With HSE06, we obtain for CaGeO3 [I41/a] a calculated least direct gap of 4.69 eV, a density of 4.39 g/cm³ and an energy above competing phases of 12 meV/atom. When it is measured, the density is 4.44 g/cm³ (garnet). Calculations on Ca3TeO6 [P21/c] (start: r²SCAN) with GW (G₀W₀@r²SCAN) yield a calculated band gap of 6.34 eV. With r²SCAN+U+rVV10, we obtain for Cu7V6O19 [P-1] a volume of 10.6 Å³/atom. Calculations on Cs3Pd2Hg7 [I4/mmm] with r²SCAN+rVV10 yield a bulk modulus of 25 GPa. With r²SCAN, we obtain for the (-111) surface of Sr8Cr7TeO32 [P1] (no spin) a surface energy of 0.37 J/m2. Calculations on Zn2O(SO4) [C2/m] with HSE06 yield a calculated band gap of 5.39 eV. Calculations on Ag2CdSiSe2S2 [C2] with r²SCAN yield a volume of 23.8 Å³/atom. Calculations on TiFeCoAl [F-43m] with r²SCAN+rVV10 yield a shear modulus of 152 GPa and a Young's modulus of 368 GPa. With r²SCAN, we obtain for MgNi2Sn [P63/mmc] (no spin) a volume of 15.3 Å³/atom. When MgNi2Sn (Fm-3m) is measured, the volume is 14.17 Å³/atom (diffraction). With HSE06, as a correction to r²SCAN+rVV10, we obtain for a (1 1 0) slab of SrGeSe2 [Pmc21] (remark: about 0.4 eV more on a face of like energy) an ionisation energy by HSE06 at the most stable face of 4.45 eV and an electron affinity by HSE06 of 3.34 eV. Calculations on the (0001) surface of Hf4AlC3 [P63/mmc] with the study of adsorption in HSE06 (starting from r²SCAN's structures) yield an adsorption energy of O by HSE06 of -3.592 eV. Calculations on TaMn2B4 [Immm] with r²SCAN yield a density of 8.99 g/cm³, an energy above competing phases of -13 meV/atom, a cohesive energy of 6.20 eV/atom and a states at Fermi level of 0.24 per eV per atom. With r²SCAN, we obtain for Rb3W2N5 [I41] a bulk modulus of 35 GPa. Calculations on a (3 3 1) slab of cubic Laves phase CaNi2 with r²SCAN (remark: perhaps lowered by a distortion) yield a surface energy of 1.23 J/m2. With r²SCAN, we obtain for CuAl15Sn8O32 [P1] (remark: the magnetic order is undecided) a largest atomic moment of 0.70 μB, a magnetisation of 0.03 T and a lead of parallel spins over the best other order of 0.0 meV per magnetic atom. With HSE06, we obtain for Sn(SO3)2 [Pa-3] (no spin) a calculated least direct gap of 4.66 eV and a density of 3.58 g/cm³. With r²SCAN, we obtain for Ba5Zn6 [Cmmm] a formation energy of -0.17 eV/atom. Calculations on the neutral O vacancy (V(O)) in Ca2BiO2(PO4) [Cmc21] with r²SCAN yield a change of the net moment by a vacancy of 0.00 μB. Calculations on a (1 0 0) slab of NbNiAl [Amm2] with RPA, on RPBE's structures yield an adsorption energy of CO in the RPA of -1.66 eV. With r²SCAN+U, we obtain for a (3 1 2) slab of SrLaNiTaO6 [Cm] a surface energy of 1.30 J/m2. With r²SCAN, we obtain for B2 NiZn (no spin) a formation energy of -0.23 eV/atom. With r²SCAN, we obtain for SrRhBi [Pnma] a formation energy of -0.61 eV/atom. Calculations on orthorhombic K2SO4 with r²SCAN yield a formation energy of -2.05 eV/atom. In the lab, it shows a formation enthalpy of -1434 kJ/mol (298 K). With r²SCAN, we obtain for CePd2Zn9 [I41/amd] (remark: the magnetic order is undecided) a magnetic moment of 0.00 μB/atom. With r²SCAN, we obtain for Sc6Zr2N [P-3m1] a bulk modulus of 76 GPa. With r²SCAN+rVV10, we obtain for Sc6Ru7Al16 [Fm-3m] a shear modulus of 78 GPa and a Young's modulus of 197 GPa. Calculations on HfCrGe [P-62m] with r²SCAN yield a largest atomic moment of 2.40 μB, a magnetisation of 0.48 T, a size of the spin polarisation at Fermi level of 29 % and a lead of parallel spins over the best other order of 38 meV per magnetic atom. With RPBE, we obtain for a (0 1 0) slab of ScZr2Ni [Cmcm] (remark: on (010), with the saddle 2.16 eV below the gas) a barrier to splitting gaseous N2 in RPBE of 0.00 eV. With PET-MAD, we obtain for the (100) surface of HfCo3Si2 [C2/m] an adsorption energy of whole H2O by a learned potential, which relaxed the structures of -1.04 eV. Calculations on the (10-14) surface of Sc2MgO [R-3m] with r²SCAN (remark: on (10−14), with the saddle 0.73 eV below the gas) yield a barrier to splitting gaseous H2O in r2SCAN of 0.00 eV. Calculations on NaAu6Ga4 [P-6m2] with r²SCAN yield a formation energy of -0.22 eV/atom. Calculations on Y2Rh9B6 [P6/mmm] with r²SCAN yield a formation energy of -0.70 eV/atom.